Computed values

DFT-r2SCAN gives GdAuZn2 in Fm-3m a maximum atomic magnetic moment μ_max of 7.10 Bohr magnetons, a saturation magnetic polarisation Js of 0.00 T, an abs((N_↑ − N_↓)/(N_↑ + N_↓)) at EF of 0.00 % and a FM stabilisation energy against the most favourable competing order of -19 meV per magnetic atom.

r2SCAN+D4 gives YBiTe3 in R3m a surface tellurium vacancy formation energy of 0.85 eV.

DFT-HSE06 gives CuMg2AlSe4 in I-4 a theoretical bandgap energy of 2.75 eV.

DFT-HSE06 gives Cu2ZnSiTe2Se2 in C2 (carriers: holes) a hole mass mh along the lowest-mass direction with the HSE06 hybrid functional of 0.21 m_e, a largest principal hole effective mass (HSE06) of 1.15 m_e, an assured DOS mass md* for holes from HSE06 of 0.43 m_e, a hole Fermi surface complexity factor (HSE06) of 1.1, an assured Nv*K* for holes (HSE06) of 1.1 and a HSE06 minimum direct VB1–VB2 splitting near the VBM of 0.07 eV.

DFT-PBEsol gives Ca3Ga3N5 in P-1 an incompressibility of 105 GPa.

r2SCAN+U gives GdVO3 in Pnma a formation energy per atom of -3.23 eV per atom.

r2SCAN+U predicts that KCrF3 in I4/mcm has a maximum atomic magnetic moment μ_max of 3.10 Bohr magnetons, a saturation magnetic polarisation Js of 0.00 T and a FM stabilisation energy against the most favourable competing order of -4 meV per magnetic atom. Measurements on KCrF3 (monoclinic perovskite (I112/m), C2/m) find an ordered moment of 3.34 μB (for Cr, 10 K, neutron powder diffraction).

r2SCAN+rVV10 predicts that a (20-3)-oriented CrGa15Bi8P8 surface in C2 has a surface energy of 0.72 J/m^2.

DFT-r2SCAN predicts that MgAu5 in P-62m has an elongation of the Wulff shape of 1.02, an equilibrium morphology flatness of 1, a Wulff area ratio A_{hkl}/A_total for the dominant form of 25 %, an area-weighted mean surface energy from the Wulff construction of 0.95 J/m^2, a formation energy of a 5 nm nanoparticle of -0.129 eV per atom and a sphericity of the Wulff shape of 0.95.

r2SCAN+rVV10 gives LiSc4O5 in I4/m an incompressibility of 180 GPa.

r2SCAN+rVV10 gives MgZn2Te3 in Imm2 a formation energy per atom of -0.68 eV per atom.

DFT-r2SCAN predicts that a (010)-oriented YIrCd2 surface in Cmcm has a r2SCAN molecular adsorption energy of N2 of -0.36 eV.

DFT-r2SCAN predicts that PdPt7 in Fm-3m has a shear modulus of 60 GPa and an elastic modulus (E) of 166 GPa.

r2SCAN+D4 gives Si2Se in Cmcm a net magnetization of 0.00 μB per atom.

DFT-r2SCAN predicts that a (101)-oriented In2SnTe surface in P4/nmm (remark: perhaps lowered by a distortion) has a surface energy of 0.20 J/m^2.

r2SCAN+rVV10 predicts that a (110)-oriented Ca2AgZn surface in P4/mmm has an electron work function of 3.06 eV.

DFT-r2SCAN predicts that pyrite-type PdAs2 has an incompressibility of 122 GPa.

evGW0 from r2SCAN gives MgCd3Te4 in P-43m a minimum direct band gap (evGW0) of 2.42 eV.

DFT-r2SCAN gives a neutral Zn vacancy in Zn2HfO4 in P4122 a total magnetic moment change ΔM upon vacancy formation of 1.94 Bohr magnetons.

r2SCAN+rVV10 predicts that ThCu4Al8 in I4/mmm has an elongation of the Wulff shape of 1.03, an equilibrium morphology flatness of 1, a Wulff area ratio A_{hkl}/A_total for the dominant form of 28 %, an area-weighted mean surface energy from the Wulff construction of 1.40 J/m^2, a formation energy of a 5 nm nanoparticle of -0.132 eV per atom and a sphericity of the Wulff shape of 0.96.

PET-MAD, by classical dynamics at 300 K gives HfZr5N5 in C2/m (temperature: 1600) a linear CTE at 300 K (MD, universal potential) of 7.3 10⁻⁶/K.

DFT-r2SCAN predicts that K2MgTe2 in Ibam has a theoretical bandgap energy of 2.94 eV.

r2SCAN+rVV10 gives V(Bi)^0 in nevskite (BiSe) (Bi-rich conditions) an E_f of 1.12 eV.

r2SCANh gives YTi15S32 in R-3m a mass per unit volume of 3.15 g/cm³ and a formation energy ΔEcp relative to the most competing phases of 46 meV/atom.

r2SCAN+rVV10 gives PtAu2 in P-3m1 an incompressibility of 205 GPa.

RPBE gives a (061)-oriented Mn3Al2B2 surface in Cmmm an E_ads(H) from RPBE of -0.42 eV, an E_ads(S) from RPBE of -1.85 eV and a RPBE adsorption energy difference E_ads(H) − E_ads(S) of 1.43 eV.

DFT-r2SCAN predicts that Tl2GeS3 in P-1 has an ε_elec from r2SCAN of 6.29.

RPBE gives a (210)-oriented TiNiGe surface in Pnma an E_ads(H) from RPBE of -0.72 eV, an adsorption energy of CO calculated with the RPBE functional of -1.624 eV and a difference in adsorption energy (H minus CO) calculated with the RPBE functional of 0.91 eV.

DFT-HSE06 predicts that Ba4SnRu3O12 in R-3m has a theoretical bandgap energy of 1.52 eV.

DFT-HSE06 gives MnZr8Ge7O32 in C2 a mass per unit volume of 6.01 g/cm³ and a formation energy ΔEcp relative to the most competing phases of 25 meV/atom.

DFT-r2SCAN predicts that the (001) surface of MgZr6N in P-1 has a surface energy of 1.56 J/m^2.

DFT-r2SCAN gives VCr2Si6 in C222 an incompressibility of 203 GPa.